Computed values

Experimentally, Br3Cr (R-3) has a highest zone-centre phonon of 278 cm⁻¹ (rhombohedral BiI3 type, single crystal, Raman spectroscopy). When rhombohedral Br3Cr is calculated with rev-vdW-DF2 (remark: without LO-TO splitting), the highest zone-center phonon is 291 cm⁻¹.